Simulation summary

Formula; Symmetry; System; experiment; Functional; Remark; Result
Ba3Cu2P4; C2/m; -; -; HSE06; -; formation energy from the elements -0.82 eV/atom
Hf4Mn2Fe3Co3; No. 166; -; -; MACE-MPA-0 (machine-learned potential); -; frequency of the lowest Γ-point optical mode (negative values denote imaginary frequencies) 70.15 cm⁻¹
Sr4Te3S; Pm-3m; +1% uniaxial strain along [001]; -; r2SCAN; -; "E_strain 0.883 meV/atom; σ_uniaxial (tensile > 0) 0.801 GPa"
MgSnN2; R-3m; -; -; r2SCAN; -; bulk modulus 177 GPa
M-niobium pentoxide; -; +1% uniaxial strain along [110]; -; CHGNet 0.3.0 (machine-learned potential); -; "E_strain 0.949 meV/atom; σ_uniaxial (tensile > 0) 2.091 GPa"
NbRuGe; No. 187; -; -; revTPSS; -; calculated E_gap 0.00 eV
Sn4S3Te; C2/c; -; -; PET-OMat-S (machine-learned potential); -; formation energy from the elements -0.37 eV/atom
Mo2Pt2Se5Te3; P3m1; -; -; r²SCAN+rVV10; -; "c44 13.83 GPa; ν_VRH 0.254"
Hf6CrOsRu4; No. 71; -; -; HSE06; -; "DOS within ~0.4 eV of EF 0.178 states/eV per atom; spin polarization near the Fermi level -33.00 %; largest atomic spin magnetic moment 2.293 μB"
Pd4AgGa; No. 65; -; -; HSE06; -; bulk modulus 150 GPa
LaZn2GeP; No. 63; -; -; MACE-MPA-0 (machine-learned potential); -; average volume per atom 20.8 Å^3/atom
CrPtGa; No. 156; -; -; LDA; -; "DOS within ~0.2 eV of EF 0.757 states/eV per atom; spin polarization near the Fermi level 18.29 %; largest atomic spin magnetic moment 3.138 μB"
C6H17AsN2O5; No. 2; -; volume 8.40 Å³/atom (120 K, diffraction); MACE-MPA-0+D3(BJ) (machine-learned potential); -; average volume per atom 8.7 Å^3/atom
PuSbTe; No. 129; -; -; PET-OMat-S (machine-learned potential); -; average volume per atom 28.4 Å^3/atom
ordered BaAl0.5Ga0.5SnH; No. 156; +0.75% uniaxial strain along [0001]; -; PBEsol; doubtful; me* 0.08 m₀
ordered Cd0.5Hg0.25Zn0.25Te; No. 8; +3% shear strain between [001] and [010]; -; HSE06; -; calculated E_gap 1.07 eV